Computed values

HSE06 predicts that TlTaB₂O₆ [Pmn2₁, no. 31] has a calculated smallest direct band-gap energy E_g,dir of 5.01 eV, a calculated density of 5.89 g/cm3 and a ΔE vs. competing phases of -14 meV atom⁻¹.
r2SCAN predicts that ScV₆Ge₄Si₂ [P6/mmm, no. 191] has a volume per atom of 14.7 Å³/atom.
r2SCAN predicts that BaHg2Sn2 [I4/mmm] has a calculated density of 8.72 g/cm3, a cohesive energy (E_coh) of 2.33 eV/atom and a DOS(E_F) of 0.30 per eV per atom.
r²SCAN+rVV10 gives Sr₂CoO₂Br₂ [I4/mmm, no. 139] a net magnetization of 0.00 μB per atom.
r²SCAN+rVV10 predicts that NaOs₂O₄ [P-1, no. 2] has a calculated band gap of 0.40 eV.
HSE06 gives AgSr₂AuO₄ [C2/m, no. 12] a calculated smallest direct band-gap energy E_g,dir of 3.05 eV and a calculated density of 7.21 g/cm3.
r2SCAN predicts that ordered Cs₀.₅Li₀.₅Si [Fd-3m, no. 227] has a calculated density of 2.67 g/cm3, a ΔE vs. competing phases of 16 meV atom⁻¹ and a cohesive energy (E_coh) of 3.07 eV/atom.
r²SCAN+U predicts that Cu₄CrBr₇ [F-43m, no. 216] has a net magnetization of 0.25 μB per atom.
r²SCAN+U+rVV10 gives MoCl₄ [P2/c, no. 13] (remark: the magnetic order is undecided) a net magnetization of 0.40 μB per atom.
a learned potential, on a structure that the potential relaxed and DFT didn't gives Li₂Ca₅B₂N₆ [P2/m, no. 10] a volume after relaxation with a machine-learning interatomic potential instead of DFT of 13.59 Å³/atom, a MLFF formation energy E_form of the MLFF-optimised structure without DFT re-optimisation of -1.018 eV/atom and a MLP-predicted formation energy with respect to competing phases for a structure relaxed by the MLP only, without DFT of 65 meV atom⁻¹.
PBE gives YUAs₂ [R-3m, no. 166] a maximum local magnetic moment of 2.08 μB, a saturation magnetic polarisation J_s of 0.00 T, a magnitude of the spin polarization at the Fermi level of 0.0 % and an energy of the lowest non-ferromagnetic order relative to the ferromagnetic state of -12 meV per magnetic atom.
r2SCAN predicts that ZrTiSi [I4/mmm] has a calculated density of 5.23 g/cm3, a cohesive energy (E_coh) of 5.84 eV/atom and a DOS(E_F) of 0.51 per eV per atom.
PBE gives K2HfSe3 [C2/c] a calculated density of 4.13 g/cm3 and a cohesive energy (E_coh) of 4.02 eV/atom.
r2SCAN predicts that LiBeN [P2₁/c, no. 14] has a calculated density of 1.97 g/cm3 and a cohesive energy (E_coh) of 4.39 eV/atom.
r2SCAN gives LiCuSe [F-43m, no. 216] a net magnetization of 0.00 μB per atom.
r2SCAN predicts that ScFe2Si2 [I4/mmm] has a ΔE_f of -0.54 eV/atom.
r2SCAN gives Ba4ZnS5 [C2/m] a net magnetization of 0.00 μB per atom.
r²SCAN+D4 predicts that AuTe2Cl [Cmcm] has a calculated density of 7.40 g/cm3 and a ΔE vs. competing phases of 43 meV atom⁻¹.
r²SCAN+U gives CsMnSiO₄ [R-3m, no. 166] (remark: the magnetic order is undecided) a net magnetization of 0.57 μB per atom.
HSE06 predicts that Cs2HfTe3 [Cmcm] has a calculated band gap of 1.68 eV.
r2SCAN gives Fe₈Rh₁₁ [I4/mmm, no. 139] a ΔE_f of -0.16 eV/atom.
DD-r²SCANH with spin-orbit coupling gives tetragonal KBiTi2O6 [P4mm] a calculated band gap of 3.60 eV. Measurements on K0.5Bi0.5TiO3 (alloy, P4mm) find an optical gap of 3.01 eV (ceramic, direct, UV-visible).
PBEsol gives NaEuO2 [R-3m] a ΔE(f → empty bands) in the Hubbard-I limit of 7.5 eV.
r²SCAN+rVV10 predicts that α-SnS [Pnma, no. 62] has a volume per atom of 24.6 Å³/atom. As measured, it has a volume of 24.54 Å³/atom (diffraction).
r2SCAN gives CaGe2Cl4 [P-3m1] a ΔE_f of -1.53 eV/atom.
r²SCAN+rVV10 gives Ra₃SrTe₄ [Pm-3m, no. 221] a calculated band gap of 2.15 eV.
r2SCAN gives LiLaPtAs₂ [P4/nmm, no. 129] a ΔE vs. competing phases of 92 meV atom⁻¹.
r2SCAN gives Ta4CoP [P4/mcc] a calculated density of 14.58 g/cm3, a ΔE vs. competing phases of 108 meV atom⁻¹, a cohesive energy (E_coh) of 7.13 eV/atom and a DOS(E_F) of 0.49 per eV per atom.
r²SCANh predicts that Ba₂SnWO₆ [R3, no. 146] has a ΔE_f of -2.49 eV/atom.
r2SCAN predicts that Li₂GeWO₆ [C2, no. 5] has a ΔE_f of -2.15 eV/atom.
PBE gives GdAlO₃ [Imma, no. 74] a volume per atom of 10.6 Å³/atom. In experiments on GdAlO3 (Pnma), the volume is 10.38 Å³/atom (295 K, diffraction).
r²SCAN+rVV10 predicts that KMo3Te3 [P63/m] has a volume per atom of 26.4 Å³/atom.